At the PBE level, fluorite-type nickel disilicide (-0.8% equibiaxial strain in (110)) shows a volume of 13 Å³ per atom. Measurements on unstrained NiSi2 (Fm-3m) find a volume of 13.17 Å³/atom (diffraction).